| Crystal | Space group | System | Functional | Remark | Result | expt. |
|---|---|---|---|---|---|---|
| TlScZrS6 | C2/m | - | HSE06 hybrid DFT | - | calculated band-gap energy 1.35 eV | - |
| Ba7NaNd4Zn24 | Cm | - | r2SCAN meta-GGA | - | cell volume per atom 24.7 Å³/atom | - |
| GeO2U2 | P-3m1 | - | r2SCAN meta-GGA | - | cell volume per atom 18.4 Å³/atom | - |
| CaCo2 | Fd-3m | - | DFT (PBE) | - | formation energy from the elements 0.11 eV/atom | - |
| CoSiN2 | Pna21 | - | r2SCAN meta-GGA | - | maximum atomic magnetic moment μ_max 2.28 μ_B; net magnetization 0.00 T; FM stabilisation energy against the most favourable competing order -116 meV per magnetic atom | - |
| B2O3 (boric oxide) | Aea2 | nonmagnetic calculation | r2SCAN meta-GGA | - | cell volume per atom 7.3 Å³/atom | B2O3 (P3121): volume 9.05 Å³/atom (diffraction) |
| Cs3NiO3 | P21/m | - | r2SCAN meta-GGA | - | total magnetic moment per atom 0.00 μB/atom | - |
| NiOs3Si4 | R3 | - | r2SCAN meta-GGA | - | total magnetic moment per atom 0.00 μB/atom | - |
| β-NaFeO2-type cadmium germanium nitride | - | - | an optimally tuned hybrid (PBE-based) | - | tuned short-range Hartree–Fock exchange fraction 19.6 %; second central moment of the Wannier function used in the tuning procedure 1.59 Å² | - |
| FO6U3 | P21/m | - | r2SCAN meta-GGA | - | mass per unit volume 11.07 g/cm3; energy relative to competing phases 11 meV/atom; E_coh per atom 7.08 eV/atom | - |
| CoF6K2Pd | P4/mbm | - | r²SCAN+U | - | total magnetic moment per atom 0.00 μB/atom | - |
| KCuHfSe3 | Cmcm | - | r²SCAN+rVV10 | - | reaction energy for release of solid selenium 1.40 eV per Se atom; mass of selenium liberated in step 1 relative to initial sample mass 5.1 % | - |
| clinopyroxene FeLiO6Si2 | C2/c | - | HSE06 hybrid DFT | - | calculated band-gap energy 4.16 eV | - |
| CdInLuZr5 | P4/mmm | - | r²SCAN+rVV10 | the magnetic order is undecided | total magnetic moment per atom 0.06 μB/atom | - |
| F4ORbTa | C2/m | - | r²SCAN+rVV10, harmonic | - | r2SCAN wavenumber of the lowest Γ-point optical phonon (negative when imaginary) -74 cm⁻¹; r2SCAN maximum zone-center phonon frequency without the nonanalytic correction 633 cm⁻¹; lowest wavenumber of the cell-doubling phonons calculated with r2SCAN (negative if imaginary) -65 cm⁻¹; frequency of the leading phonon instability in r²SCAN (negative, 0 if no mode is unstable) -74 cm⁻¹; highest frequency in the r²SCAN phonon dispersion 938 cm⁻¹ | - |
| Sb4Te3 | R-3m | - | r²SCAN+rVV10 | - | cell volume per atom 32.2 Å³/atom | - |
| BaCu2SnSe4 | Ama2 | - | HSE06 hybrid DFT | - | calculated direct band gap 1.54 eV | band gap 1.8 eV |
| rock-salt CaSe | Fm-3m | - | r²SCAN+rVV10 | - | calculated direct band gap 3.41 eV | smallest direct gap 4.9 eV (NaCl type, single crystal, 2 K, direct gap at X point) |
| BaCoO3 | Pm-3m | - | r²SCAN+U | - | total magnetic moment per atom 0.62 μB/atom | - |
| Ag15Mn2O3 | Cm | - | r2SCAN meta-GGA | - | cell volume per atom 15.7 Å³/atom | - |
| F6Fe2Na | P2 | - | r²SCAN+U | the magnetic order is undecided | maximum atomic magnetic moment μ_max 4.08 μ_B; net magnetization 0.10 T; FM stabilisation energy against the most favourable competing order -30 meV per magnetic atom | - |
| BeSiP2 | I-42d | - | HSE06 hybrid DFT | - | calculated band-gap energy 1.85 eV | - |
| Ir5Th | P6/mmm | compare: mixture | RPBE | - | volume V from the Hammer–Hansen–Nørskov functional (RPBE) 18.15 Å³/atom; ΔEf (RPBE) -0.433 eV/atom | volume 17.51 Å³/atom (diffraction) |
| N9Ta7 | P-6 | - | DFT (PBE) | - | calculated band-gap energy 0.00 eV | - |
| KMnF3 (potassium manganese trifluoride) | Cmcm | - | r²SCAN+U | - | mass per unit volume 3.47 g/cm3; energy relative to competing phases 43 meV/atom | KMnF3 (perovskite, Pm-3m): density 3.42 g/cm³ |
| CsO4Pu | P4/mbm | - | r2SCAN meta-GGA | - | calculated direct band gap 1.45 eV | - |
| HfLi2P2 | P-3m1 | - | r2SCAN meta-GGA | - | formation energy from the elements -1.07 eV/atom | - |
| CaCoMnO5 | P-1 | - | PBE+U | - | calculated band-gap energy 1.05 eV | - |
| SrPd5H6 | P3m1 | - | r2SCAN meta-GGA | - | mass per unit volume 7.70 g/cm3; energy relative to competing phases 30 meV/atom; E_coh per atom 3.29 eV/atom; DOS at the Fermi level 0.22 per eV per atom | - |
| BiSe3W | P21 | - | DFT (PBE) | - | mass per unit volume 7.50 g/cm3; energy relative to competing phases 106 meV/atom; E_coh per atom 4.12 eV/atom; DOS at the Fermi level 0.14 per eV per atom | - |
| MnNbO4 | I-4m2 | - | r2SCAN meta-GGA | - | maximum atomic magnetic moment μ_max 1.84 μ_B; net magnetization 0.33 T | - |
| CaV2O5 | C2/c | - | r2SCAN meta-GGA | - | formation energy from the elements -2.90 eV/atom | - |